formula; symmetry; system; expt.; method; volume per atom [Å³ per atom]
Nb5WCo4; #123; -; -; DFT-r2SCAN; 14.6
VNb2S3Se3; #156; -; -; rev-vdW-DF2; 19.6
In3GaAs2Sb2; #25; -; -; DFT (LDA); 29.4
Zr4GaB; #124; at 2.5 GPa; -; DFT-r2SCAN; 18.1
Co3Ni4; #139; -; -; MEAM (force field); 11.0
Zr4CN3; #65; -; -; DFT-PBEsol; 12.0
BaCuZn2; #63; +1% biaxial strain in the (100) plane; -; DFT-PBEsol; 22.1
Nb3In; Pm-3n; -1% biaxial strain in the (001) plane; unstrained Nb3In (Pm-3n): volume 18.64 Å³/atom (diffraction); DFT-HSE06; 18.3
MoPtSe2Te2; #8; -; -; rev-vdW-DF2; 22.9
Sn4Zn2S3Se3; #12; at 4.5 GPa; -; MACE-MPA-0 (machine-learned potential); 21.9
Pb4STe3; R-3m; R3m order with 12% unlike pairs; -; DFT-PBEsol; 31.3
NbCoAl; #189; -; -; DFT-PBEsol; 14.0